DFT results

compound, space group, case, method, volume [Å³ per atom], expt.
1T-TaS₂, -, [112̄0] axis strained uniaxially by -2.25%, rev-vdW-DF2, 18.8, unstrained TaS2 (Fmm2): volume = 35.06 Å³/atom (diffraction)
LiCu₂TaSeS₃, "Cm, monoclinic", -, DFT (r2SCAN), 23.3, -